Calculated properties

Task: estimate the phonons at Γ and the response to a field (r2SCAN) result for Ga<sub>2</sub>Cu<sub>2</sub>TeSe<sub>3</sub> [C2] (temperature: 900, bands: hse06, carriers: holes, doping: 19).
Answer: static permittivity, as AMSET was given it 12.6 and polar phonon's effective energy 28 meV

Q: What does r2SCAN+D4 give for ScAsTe [Pnma]?
A: The volume is 22.2 Å³/atom.

Q: What does Boltzmann equation in r2SCAN+rVV10, with Cd's mass set to 65.4 give for MgCdTe2 [P-4m2] (temperature: 300, mass of: Cd, mass: 65.4)?
A: The mean lattice thermal conductivity at 300 K by the Boltzmann equation in r2SCAN, with one element's mass changed is 7.84 W/(m K), the lattice thermal conductivity in its best direction at 300 K by the Boltzmann equation in r2SCAN, with one element's mass changed is 7.98 W/(m K), the lattice thermal conductivity in its worst direction at 300 K by the Boltzmann equation in r2SCAN, with one element's mass changed is 7.55 W/(m K), the ratio of the best direction's lattice thermal conductivity to the worst's at 300 K by the Boltzmann equation in r2SCAN, with one element's mass changed is 1.06, the mean lattice thermal conductivity with one isotope of each element at 300 K by the Boltzmann equation in r2SCAN, with one element's mass changed is 8.06 W/(m K) and the mean width of the phonons, as a share of their frequency, at 300 K by the Boltzmann equation in r2SCAN, with one element's mass changed is 1.24 %.

Q: What does DFT (r2SCAN) give for CaNi<sub>2</sub>Si (calcium nickel silicide) [P6<sub>3</sub>/mmc]?
A: The volume is 16.7 Å³/atom.
Measurements on CaNi2Si (P63/mmc) find a volume of 17.16 Å³/atom (diffraction).

Task: estimate the strained cells' stresses (r2SCAN+rVV10) result for Pb2P2Se6 [P21/c].
Answer: longitudinal modulus, as AMSET was given it 57 GPa

Task: estimate the DFT (r2SCAN) result for TaMn<sub>2</sub>Pd<sub>9</sub> intermetallic [I4/mmm].
Answer: calculated band gap 0.00 eV

Task: estimate the DFT (r2SCAN) result for Sc3Al [P63/mmc].
Answer: bulk modulus 69 GPa

Task: estimate the DFT (r2SCAN) result for hafnium monoboride (HfB) [Cmcm].
Answer: shear modulus 176 GPa and Young's modulus 410 GPa

Task: estimate the r2SCAN+rVV10 result for the (100) facet of terbium monobismuthide (TbBi) [Fm-3m].
Answer: surface energy 0.71 J/m2

Q: What does DFT (r2SCAN) give for CsNaHfTe<sub>3</sub> (cesium sodium hafnium telluride) [C2/c]?
A: The lattice thermal conductivity in its best direction at 300 K by the Boltzmann equation in r2SCAN is 0.66 W/(m K).

Task: estimate the r2SCAN+DMFT at 600 K with a fixed double counting result for Co<sub>2</sub>LaAsN [Cmcm].
Answer: resistivity's change with a tenth of the assumed scattering rate 56 %

Q: What does DFT (r2SCAN) give for Li<sub>3</sub>La<sub>7</sub>Fe<sub>2</sub>O<sub>16</sub> (lithium lanthanum iron oxide) [Cm]?
A: The calculated band gap is 1.58 eV.

Task: estimate the DFT (PBEsol) result for YZr<sub>3</sub>N<sub>4</sub> (yttrium zirconium nitride) [Cmmm].
Answer: phonon-limited resistivity at 300 K along the best direction 13.88 μΩ cm, ratio of the highest to the lowest resistivity by direction 1.04, phonon-limited resistivity at 77 K by Ziman's formula 1.09 μΩ cm, rise of the phonon-limited resistivity with temperature at 300 K 0.447 % per K, Drude lifetime of the electrons at 300 K 7.2 fs and plasma energy in PBEsol 6.88 eV

Q: What does DFT (r2SCAN) give for the (10-11) facet of TiMoN<sub>2</sub> (titanium molybdenum nitride) [P6<sub>3</sub>/mmc]?
A: The surface energy is 2.36 J/m2.

Task: estimate the DFT (r2SCAN) result for InCdPSe [R3m].
Answer: lattice thermal conductivity in its best direction at 300 K by the Boltzmann equation in r2SCAN 10.99 W/(m K) and rise in the lattice thermal conductivity in r2SCAN at 300 K with one isotope of each element 1.66 %

Task: estimate the r2SCAN with independent particles and HSE06's gap, where absorption reaches 1 per μm result for Ba1 F4 O1 Ti1 [Pbcm, No. 57].
Answer: photon energy at which absorption reaches 1 per μm 5.19 eV

Task: estimate the r2SCAN+rVV10 result for the (20-3) Sc<sub>2</sub>OI<sub>3</sub> surface [C2/m].
Answer: surface energy 0.15 J/m2

Task: estimate the AMSET without the carriers' screening of phonons (r2SCAN's bands fitted to HSE06's, with spin-orbit coupling) result for La<sub>2</sub>GaN<sub>3</sub> (lanthanum gallium nitride) [C2/c].
Answer: mobility of electrons at 600 K by AMSET 6 cm²/(V s), peak power factor with electrons at 600 K by AMSET 6.5 μW/(cm K²), Seebeck coefficient with 10¹⁹ electrons per cm³ at 600 K by AMSET -420 μV/K, peak figure of merit with electrons at 600 K for an assumed lattice 0.28, mobility of electrons at 600 K by AMSET along the second-best axis 7 cm²/(V s) and rate at which polar phonons scatter electrons in the pure crystal at 600 K 256.7 per ps

Q: What does DFT (r2SCAN) give for TaMgLaCaO<sub>6</sub> [P2<sub>1</sub>] (temperature: 300)?
A: The lattice thermal conductivity in its best direction at 300 K by the Boltzmann equation in r2SCAN is 4.02 W/(m K), the mean lattice thermal conductivity with one isotope of each element at 300 K by the Boltzmann equation in r2SCAN is 3.65 W/(m K), the share of the heat-carrying phonons' scattering that is by four-phonon collisions at 300 K by the Boltzmann equation in r2SCAN is 4.8 %, the free path beyond which half of the heat is carried at 300 K by the Boltzmann equation in r2SCAN is 52.7 nm, the lattice thermal conductivity along a at 300 K by the Boltzmann equation in r2SCAN is 3.99 W/(m K) and the lattice thermal conductivity along b at 300 K by the Boltzmann equation in r2SCAN is 3.46 W/(m K).

Task: estimate the r2SCANh result for CrCuSbO<sub>6</sub> [P4<sub>2</sub>nm].
Answer: formation energy -1.43 eV/atom

Task: estimate the phonons alone in r2SCAN, at 300 K result for DyAl2Si2 [P-3m1].
Answer: mean free path of electrons at 300 K in r2SCAN, with any correction for spin-orbit coupling 12.1 nm and phonon-limited resistivity at 300 K 14.98 μΩ cm

Task: estimate the DFT (r2SCAN) result for PdSbAs [P2<sub>1</sub>3].
Answer: density 8.13 g/cm³, energy above competing phases 11 meV/atom, cohesive energy 3.51 eV/atom and states at Fermi level 0.248 per eV per atom

Task: estimate the r2SCAN+rVV10, harmonic result for Ag<sub>2</sub>GeTe<sub>3</sub> [Imm2].
Answer: root-mean-square displacement of Ag along one axis at 298 K by r2SCAN with dispersion forces 0.1917 Å

Task: estimate the DFT (r2SCAN) result for CoNi<sub>8</sub> intermetallic [I4/mmm].
Answer: volume 10.5 Å³/atom

Q: What does r2SCAN+U give for NpTi2O6 [C2/m]?
A: The free path beyond which half of the heat is carried at 300 K by the Boltzmann equation in r2SCAN+U is 57.1 nm, the share of the heat-carrying phonons' scattering that is by four-phonon collisions at 300 K by the Boltzmann equation in r2SCAN+U is 9.7 % and the rise in the lattice thermal conductivity in r2SCAN+U at 300 K with one isotope of each element is 0.16 %.

Q: What does r2SCAN+rVV10 with the gap of HSE06, with independent particles give for PtGeS [Pca21]?
A: The film's extinction coefficient k at 193 nm is 2.16 and the film's refractive index n at 193 nm is 1.97.

Task: estimate the r2SCAN+U result for Li2Mn3(BO3)3 [P1].
Answer: formation energy -2.37 eV/atom

Task: estimate the r2SCAN+rVV10 result for the (0001) In<sub>6</sub>TeO<sub>12</sub> surface [R-3].
Answer: surface energy 1.03 J/m2

Q: What does r2SCAN+rVV10 give for the (120) Te<sub>2</sub>SO<sub>7</sub> surface [Pmn2<sub>1</sub>]?
A: The surface energy is 0.47 J/m2.

Q: What does DFT (r2SCAN) give for BaNb<sub>8</sub>O<sub>14</sub> (barium niobium oxide) [Pbam]?
A: The volume is 12.5 Å³/atom.

Q: What does r2SCAN+rVV10 give for Ca<sub>2</sub>HgSe<sub>3</sub> (calcium mercury selenide) [Cc]?
A: The density is 4.36 g/cm³, the energy above competing phases is 271 meV/atom and the cohesive energy is 3.58 eV/atom.

Task: estimate the r2SCANh result for spinel zinc indate [Fd-3m].
Answer: volume 12.6 Å³/atom